r2SCAN meta-GGA run on La2IrPd3Ge4 (P4mm, tetragonal), (101) surface finished: surface energy per unit area = 1.2 J/m²
r²SCAN+rVV10 run on Cd3TeSe2 (Cc, monoclinic) finished: calculated density = 5.68 g/cm3, energy above the lowest-energy combination of other phases = 7 meV/atom, cohesive energy Ec = 2.63 eV/atom
r2SCAN meta-GGA run on BaMg2Si2O7 (C2/c, monoclinic) finished: average volume per atom = 13 Å³/atom; vs observed: volume = 13.19 Å³/atom (diffraction)
r²SCAN+rVV10 run on BaTaO2N (P4/mmm, tetragonal) finished: calculated density = 8.83 g/cm3, energy above the lowest-energy combination of other phases = 74 meV/atom, cohesive energy Ec = 6.87 eV/atom
r²SCAN+rVV10 run on Na2GeSe3 (P21/c) finished: calculated density = 3.80 g/cm3, energy above the lowest-energy combination of other phases = -7 meV/atom, cohesive energy Ec = 3.29 eV/atom; vs observed: Na2GeSe3 (monoclinic, second modification): density = 3.76 g/cm³ (directly measured)
r²SCAN+rVV10 run on Sc5As4Te (P63/mmc), (10-17) surface finished: surface energy per unit area = 1.4 J/m²
r2SCAN meta-GGA run on Ag2MgSnSe4 (I-42m) finished: ε_elec from r2SCAN = 7.58
r²SCAN+D4 run on ordered Hg0.125Zn0.875PSeS2 (C2, monoclinic) finished: magnetization M = 0.0 μ_B/atom
r2SCAN meta-GGA run on beta-tin Ge (I41/amd), no spin finished: E_form = 0.4 eV/atom
r²SCAN, against HSE06's band edges run on Mg2GeO4 (Fd-3m), Al on Ge's site finished: defect acceptor level above the valence band edge = 1.80 eV, depth of the defect's deepest level from the nearer band edge = 1.80 eV
the study of adsorption in HSE06+D4 (starting from r²SCAN's structures) run on SmCoB (P4/nmm, tetragonal), (001) surface finished: hydrogen adsorption energy E_ads at the HSE06-D4 level = -0.81 eV, nitrogen adsorption energy E_ads at the HSE06-D4 level = -2.48 eV, E_ads(H) − E_ads(N) (HSE06+D4) = 1.66 eV
r2SCAN meta-GGA run on TlCu7Sb8F48 (Fm-3m, cubic) finished: magnetization M = 0.0 μ_B/atom
r²SCAN+rVV10 run on Li2ZnBr4 (Pnma), neutral Zn vacancy finished: vacancy-induced change in total magnetic moment = 0.00 Bohr magnetons
r2SCAN meta-GGA run on Sc2Rh5ZnB2 (P4/mbm, tetragonal) finished: B0 = 205 GPa
r²SCAN+rVV10 run on Sc2SnO2 (I4/mmm) finished: magnetization M = 0.0 μ_B/atom
HSE06 hybrid DFT run on RbC3O3 (C2/m, monoclinic) finished: calculated energy gap = 1.6 eV
r2SCAN meta-GGA run on Sc5BSe4 (I4/m, tetragonal) finished: E_form = -1.6 eV/atom
r2SCAN meta-GGA run on TiFeSb (F-43m) finished: calculated density = 6.93 g/cm3, energy above the lowest-energy combination of other phases = 21 meV/atom, cohesive energy Ec = 4.31 eV/atom, DOS at EF = 0.40 per eV per atom
HSEsol run on La11Au12SnBi16 (P-4, tetragonal) finished: calculated density = 11.37 g/cm3, energy above the lowest-energy combination of other phases = 27 meV/atom
r2SCAN meta-GGA run on CaAl2Ge2 (I4/mmm) finished: calculated density = 3.81 g/cm3, energy above the lowest-energy combination of other phases = 154 meV/atom, cohesive energy Ec = 3.74 eV/atom, DOS at EF = 0.18 per eV per atom
r²SCAN+U run on MgVSi2O6 (C2/c, monoclinic) finished: modulus of elasticity in shear = 80 GPa, modulus of elasticity in tension = 199 GPa
HSE06, as a correction to r²SCAN+rVV10 run on tetragonal AgInS2, (101) surface, against: CdS finished: HSE06 ionization potential = 6.30 eV, EA (HSE06) = 4.74 eV
r²SCAN+U run on MoO(PO4) (Cc, monoclinic) finished: largest atom-resolved magnetic moment = 0.43 Bohr magnetons, magnetisation μ0M = 0.00 T, E(lowest non-FM order) − E(FM) = -6 meV per magnetic atom
r2SCAN meta-GGA run on Ti5TaCo4 (P4/mmm, tetragonal) (remark: the magnetic order is undecided) finished: largest atom-resolved magnetic moment = 1.41 Bohr magnetons, magnetisation μ0M = 0.27 T, absolute DOS spin polarization at EF = 31 %, E(lowest non-FM order) − E(FM) = 2 meV per magnetic atom